Computed values

CuScOS [R-3m, #166] | r2SCAN meta-GGA | volume: 13.6 Å^3/atom
RbBe4As3 [P4/mmm] | DFT (PBEsol) (remark: doubtful) | static k value: 15.5
Pt2InF8 [C2/m], +2% biaxial strain in the (010) plane | r2SCAN+SOC | electronic density of states near the Fermi level (within about 0.4 eV): 0.216 states/eV per atom
ordered Ge0.5Sn2.5C [R3m, #160] | DFT (PBEsol) | volume: 21.7 Å^3/atom
Ag6SrF8 [R-3, #148], -1.5% uniaxial strain along [1-100] | HSE06 hybrid DFT | computed band-gap energy: 2.27 eV
KAsF4 [C2, #5], +1.5% biaxial strain in the (001) plane | DFT-LDA | computed minimum direct energy gap: 4.800 eV
GaHgCl [P3m1, #156] | vdW-DF-cx | volume: 26.9 Å^3/atom
wurtzite-derived BeSiN2, at 5 GPa | r2SCAN meta-GGA (remark: without LO-TO splitting) | highest-frequency Γ mode without LO–TO splitting: 971 cm-1
LuRhPt [Imma] | MACE-MPA-0 (machine-learned potential) | lowest zone-centre optic mode frequency (negative when imaginary): 39.54 cm-1
Mn2N [P63/mmc, #194], +3.6% biaxial strain in the (0001) plane, other dimensions held | r2SCAN meta-GGA | mean distance to the closest neighbouring atom: 1.983 Å | min. N–1NN distance: 1.983 Å | distance from nitrogen to the furthest atom in its first coordination sphere: 1.983 Å
SiO2 [I-42d, #122] | r2SCAN+rVV10 (remark: doubtful: it includes the strain energy of another functional's geometry) | structural energy difference relative to the C2221 form: -1.77 meV per atom
Zn6Au2CuNb3 [Cmmm, #65], -2.4% uniaxial strain along [010] | r2SCAN meta-GGA (remark: doubtful) | strain energy per atom: 2.039 meV per atom
TiCdCu2S2Se2 [C2, #5] | HSE06 hybrid DFT | computed minimum direct energy gap: 1.760 eV
Au2V [Cmcm, #63] | DFT (PBEsol) | a-axis length: 8.421 Å | b lattice parameter: 4.779 Å | cell parameter along the c axis: 4.779 Å | crystallographic density Dx: 15.37 g/cc | mean distance to the closest neighbouring atom: 2.750 Å; vs lab value: a = 8.482, b = 4.81, c = 4.684 Å (diffraction, on the paper's own axes)
delafossite CoPtO2, +1.5% shear strain between [0001] and [11-20] | r2SCAN meta-GGA | mean distance to the closest neighbouring atom: 1.919 Å | min. Co–1NN distance: 1.892 Å | distance from cobalt to the furthest atom in its first coordination sphere: 1.897 Å
NaBC [P-6m2] | DFT (PBEsol) | Debye temperature derived from elastic moduli: 996.8 K
Pb2RbCsSTe2 [Cm, #8], +1.8% shear strain between [001] and [010] | r2SCAN meta-GGA | mean distance to the closest neighbouring atom: 3.059 Å | min. S–1NN distance: 2.714 Å | distance from sulfur to the furthest atom in its first coordination sphere: 2.718 Å
Y2Cl2I3Br [P1] | rVV10 | reciprocal of the direction-averaged inverse hole effective mass: 1.089 mₑ | Hill-averaged shear modulus GH: 4.97 GPa | isotropic Young's modulus in the Voigt–Reuss–Hill (VRH) scheme: 13.02 GPa | ν (Hill average): 0.309
Al4IrNi2Co [Pmmm, #47] | optB88-vdW | E_f: -0.72 eV/atom
AlGa5P6 [C222, #21] | DFT (PBEsol) | lowest zone-centre optic mode frequency (negative when imaginary): 95.46 cm-1 | Tr(κL)/3 at 300 K: 53.87 W m⁻¹ K⁻¹ | orientation-averaged phonon thermal conductivity at 300 K for isotopically pure material: 55.95 W m⁻¹ K⁻¹
Au2PtZn4 [R-3m] | r2SCAN meta-GGA | bulk resistivity at room temperature: 10.4 micro-ohm cm
Mg4SeTe3 [R3m], -2.4% biaxial strain in the (0001) plane | G0W0+BSE | refractive index at 589 nm including excitonic effects: 2.416
ordered Ge0.75Si0.25 [C2/m, #12] | DFT (PBEsol) | lowest zone-centre optic mode frequency (negative when imaginary): 62.93 cm-1 | Tr(κL)/3 at 300 K: 41.54 W m⁻¹ K⁻¹ | orientation-averaged phonon thermal conductivity at 300 K for isotopically pure material: 47.27 W m⁻¹ K⁻¹
K4Li4SeS3 [I4mm] | DFT (PBEsol) | Hill-averaged shear modulus GH: 18.29 GPa | isotropic Young's modulus in the Voigt–Reuss–Hill (VRH) scheme: 45.36 GPa | highest Γ-point phonon frequency of the simulation cell: 407.7 cm-1 | E_mix (ref. KLiSe and KLiS, both P4/nmm): 3.767 meV per atom | ν (Hill average): 0.240 | longitudinal sound velocity vl (polycrystalline): 4.834 km s⁻¹
LiCs2Sb [F-43m, #216] | HSE06 hybrid DFT | computed band-gap energy: 1.45 eV
NiIrLa [Imma, #74] | HSEsol | computed band-gap energy: 0.00 eV
Pd2ZrCa [P4/mmm, #123] | PET-OMat-S (machine-learned potential) | lowest zone-centre optic mode frequency (negative when imaginary): 85.77 cm-1
ordered Hf0.5Zr1.5CN [Cmmm, #65] | r2SCAN meta-GGA | electronic density of states near the Fermi level (within about 0.2 eV): 0.247 states/eV per atom
Sn2PtSrSi [I4mm, #107] | r2SCAN meta-GGA | lowest zone-centre optic mode frequency (negative when imaginary): 83.24 cm-1
NbV3O10 [Pm] | r2SCAN+D3(BJ) | mean V NN distance: 1.579 Å | mean Nb NN distance: 1.776 Å
BiNaSSe [R3m, #160] | HSE06 hybrid DFT | computed band-gap energy: 1.95 eV
M'-type TaYO4, +2% biaxial strain in the (100) plane, other dimensions held | DFT (PBEsol) (remark: without LO-TO splitting) | highest-frequency Γ mode without LO–TO splitting: 785 cm-1; vs lab value: unstrained TaYO4 (M' (modified monoclinic), P2/c): highest zone-centre phonon 818 cm⁻¹ (powder, Raman-active modes only, Raman spectroscopy)